First-principles data

DFT (PBEsol) run on InSc2Mg (Fm-3m), Ca on the Mg site, 1 in 8 finished: substitution energy = 0.9 eV
r²SCAN+rVV10 run on MnCa2I6 (R-3), two-dimensional (2D) nanosheet, 2 layers finished: energy of cleavage = 0.2 J/m2
TM run on Ir3Ru (P63/mmc), Pd on the Ir site, 1 in 18 finished: D(E) averaged from about 0.4 eV below to about 0.4 eV above EF = 1.118 states/eV per atom
r²SCAN+D3(BJ) run on Hf3S4Te2 (P-3m1) finished: D(E) averaged from about 0.4 eV below to about 0.4 eV above EF = 0.192 states/eV per atom
PET-OMat-S (machine-learned potential) run on MoTiGe (Pnma) finished: formation energy = -0.5 eV atom⁻¹
DFT (r2SCAN) run on K4Si2AsP3 (Cm) finished: mean nearest-neighbour (NN) distance of phosphorus for a coordination number of 2 = 2.268 Å, mean nearest-neighbour (NN) distance of arsenic for a coordination number of 2 = 2.383 Å
OFR2 run on V4Cr3Ir (P4/mmm), Zr substituting for V, 1 in 16 finished: D(E) averaged from about 0.4 eV below to about 0.4 eV above EF = 0.641 states/eV per atom
mBEEF run on MnCo2Ge (Fm-3m), Cd substituting for Mn, 25% Cd finished: D(E) averaged from about 0.4 eV below to about 0.4 eV above EF = 0.492 states/eV per atom, spin polarization P close to the Fermi level = 18.02 %, total magnetic moment per cell = 15.92 μB, largest single-site spin moment (m_max) = 3.241 μB
r²SCAN+rVV10 run on Cu4Co3(11-20) surface (R3m), 3.7 Å film finished: magnetization M = 0.8 Bohr magnetons per atom
hybrid DFT (HSE06) run on ZrBaO3 (I4/mcm) finished: computed max. energy gap near EF = 4.701 eV, computed energy separation between the highest filled and lowest empty states = 4.701 eV; vs expt.: ZrBaO3 (perovskite, Pm-3m): band gap 5.0 eV (powder, optical spectroscopy)
HISS+SOC run on CdCu2GeS3Te (Cm) finished: computed energy gap = 1.7 eV
Hartree-Fock run on Mg2SiGeO6 (C2/m) finished: computed energy gap = 15.2 eV